{"compound": "monoclinic Ag4SiCO6", "space_group": "Pm, #6", "method": "HSE06", "calculated lowest direct bandgap [eV]": 2.205}
{"compound": "Ga4AlBAs4Sb2", "space_group": "Cm", "method": "HSEsol", "calculated lowest direct bandgap [eV]": 1.070, "harmonic mean of the directional hole effective masses [mₑ]": 0.148}
{"compound": "rhombohedral MgAlGaHfO6", "space_group": "R3, #146", "method": "HSE06", "calculated lowest direct bandgap [eV]": 6.493}
{"compound": "tetragonal AgTaF6", "space_group": "P42/mcm, #132", "method": "HSE06", "calculated lowest direct bandgap [eV]": 5.719, "elastic stiffness constant C11 [GPa]": 41.70, "elastic stiffness constant C12 [GPa]": 22.68, "elastic stiffness constant C13 [GPa]": 19.99, "elastic stiffness constant C33 [GPa]": 37.97, "elastic stiffness constant C44 [GPa]": -1.89}
{"compound": "CuAlSe2", "space_group": "P42/m", "method": "r2SCAN", "calculated lowest direct bandgap [eV]": 3.198, "observed": "CuAlSe2 (I-42d): band gap 2.67 eV (direct)"}
{"compound": "Zn2Ga2N2SO", "space_group": "Pm", "method": "HSE06", "calculated lowest direct bandgap [eV]": 1.514, "harmonic mean of the directional hole effective masses [mₑ]": 0.490}
{"compound": "trigonal Mg3Cd3Se2Te4", "space_group": "P3m1, #156", "method": "HSE06", "calculated lowest direct bandgap [eV]": 1.747}
{"compound": "skippenite (Bi2Se2Te)", "method": "r2SCAN+D3(BJ)", "calculated lowest direct bandgap [eV]": 0.986, "observed": "Bi2Se2Te (alloy, R-3m): band gap 0.25 eV (ARPES at 10-80 K)"}
{"compound": "trigonal Li2Nb2Se3S", "space_group": "P3m1, #156", "method": "CAM-B3LYP", "calculated lowest direct bandgap [eV]": 3.967}
{"compound": "monoclinic C6HF5O", "space_group": "Cc, #9", "system": "uniaxial strain ∥ [100]: -2%", "method": "PBEsol0", "calculated lowest direct bandgap [eV]": 5.017}
{"compound": "tetragonal MgCd2HgS4", "space_group": "I-42m, #121", "method": "revTPSS", "calculated lowest direct bandgap [eV]": 1.326}
{"compound": "Sr4Hf3O10", "space_group": "I4/mmm", "system": "at 10 GPa", "method": "rSCAN", "calculated lowest direct bandgap [eV]": 4.530}
{"compound": "orthorhombic CdHg3STe3", "space_group": "Pmm2, #25", "method": "HSE12s", "calculated lowest direct bandgap [eV]": 0.321}
{"compound": "rhombohedral BaBi2Al2O7", "space_group": "R32, #155", "system": "uniaxial strain ∥ [0001]: -2%", "method": "HSE06", "calculated lowest direct bandgap [eV]": 4.742, "strain energy [meV/atom]": 1.959, "uniaxial stress (tension positive) [GPa]": -1.549}
{"compound": "monoclinic HfS3", "space_group": "P21/m, #11", "system": "uniaxial ε_[100] = +3%, ε_⊥ = 0", "method": "HSE06+D3", "calculated lowest direct bandgap [eV]": 1.956, "harmonic mean of the directional hole effective masses [mₑ]": 0.688, "strain energy [meV/atom]": 5.514, "uniaxial stress (tension positive) [GPa]": 2.857, "observed": "HfS3 (monoclinic ZrSe3-type, P21/m): smallest direct gap 2.3 eV (nanostructure, UV-vis-NIR absorption)"}
{"compound": "monoclinic BaOCl", "space_group": "C2/m, #12", "method": "sX-LDA", "calculated lowest direct bandgap [eV]": 3.488}
{"compound": "scheelite-type CaMoO4", "system": "(001) in-plane biaxial strain of +2%, no out-of-plane cell relaxation", "method": "HSE06@PBE", "calculated lowest direct bandgap [eV]": 5.244, "observed": "unstrained CaMoO4 (tetragonal scheelite, I41/a): band gap 4.5 eV (single crystal, optical absorption)"}
{"compound": "rhombohedral Cs2K2ZnBi2", "space_group": "R-3m, #166", "method": "rVV10", "calculated lowest direct bandgap [eV]": 0.578}
{"compound": "tetragonal Zn2SnSiAs4", "space_group": "I-4, #82", "method": "SCAN0", "calculated lowest direct bandgap [eV]": 2.257}
{"compound": "monoclinic ZnN2", "space_group": "C2/m, #12", "system": "constrained to the HgN2 lattice", "method": "LDA", "calculated lowest direct bandgap [eV]": 0.833}
{"compound": "C7H10Se5", "space_group": "P1", "method": "B3LYP", "calculated lowest direct bandgap [eV]": 2.862}
{"compound": "rhombohedral RaPbCl6", "space_group": "R-3, #148", "system": "constrained to the RaSnCl6 lattice", "method": "HSE06", "calculated lowest direct bandgap [eV]": 2.802, "harmonic mean of the directional hole effective masses [mₑ]": 1.737}
{"compound": "tetragonal SrWO4", "system": "-1.2% isotropic strain within the (110) plane", "method": "HSE06", "calculated lowest direct bandgap [eV]": 6.043, "strain energy [meV/atom]": 2.058, "average in-plane normal stress (+ tensile, − compressive) [GPa]": -1.535}
{"compound": "monoclinic PNO2F6", "space_group": "C2/m, #12", "system": "under 1 GPa pressure", "method": "GW (G₀W₀@r2SCAN)", "calculated lowest direct bandgap [eV]": 9.733}
{"compound": "MgBi2O6", "space_group": "P42/mnm", "method": "HSE06", "calculated lowest direct bandgap [eV]": 1.042, "median of the energy distribution of optical transitions [eV]": 7.134, "observed": "optical gap 1.8 eV (at an unstated temperature, on a degenerate n-type polycrystal)"}
{"compound": "tetragonal SrO2", "space_group": "I4/mmm, #139", "system": "uniaxial strain ∥ [100]: -2%", "method": "HSE06", "calculated lowest direct bandgap [eV]": 4.596, "strain energy [meV/atom]": 2.545, "uniaxial stress (tension positive) [GPa]": -2.983}
{"compound": "cubic Cs2LiGaF6", "space_group": "Fm-3m, #225", "method": "rMGGAC", "calculated lowest direct bandgap [eV]": 7.806}
{"compound": "trigonal SnBr2", "space_group": "P-3m1, #164", "system": "constrained to the GeBr2 lattice", "method": "r2SCAN+rVV10", "calculated lowest direct bandgap [eV]": 1.966, "observed": "unstrained SnBr2 (Pnma): band gap 3.4 eV"}
{"compound": "orthorhombic HCdOF", "space_group": "Pmn21, #31", "method": "HSE06", "calculated lowest direct bandgap [eV]": 3.755}
{"compound": "antipolar orthorhombic ZrO2", "system": "-0.8% isotropic strain within the (001) plane", "method": "evGW0@PBEsol", "calculated lowest direct bandgap [eV]": 5.685, "observed": "unstrained ZrO2 (monoclinic, P21/c): smallest direct gap 5.3 eV (electron energy loss spectroscopy)"}
{"compound": "orthorhombic Sr3SiO", "space_group": "Imma, #74", "system": "(100) in-plane biaxial strain of +1%, no out-of-plane cell relaxation", "method": "r2SCANh", "calculated lowest direct bandgap [eV]": 0.780, "observed": "unstrained Sr3SiO (Pnma): band gap 0.84 eV (powder, diffuse reflectance)"}
{"compound": "orthorhombic Li6TaBiO8", "space_group": "Fmm2, #42", "system": "uniaxial strain ∥ [010]: -2%", "method": "r2SCAN+SOC", "calculated lowest direct bandgap [eV]": 2.676}